Simulation summary

delafossite AgAlO2 (space group R-3m) by LDA => calculated band gap 1.60 eV [measured: optical gap = 3.6 eV (powder, diffuse reflectance)]
beta-bismuth tantalate, tantalum-site iridium (site 1 of 2), 1 in every 4 substituted by HSE06 (remark: doubtful) => calculated widest gap near the Fermi level 1.567 eV [measured: undoped BiTaO4 (P-1): band gap = 2.77 eV (powder, UV-visible diffuse reflectance)]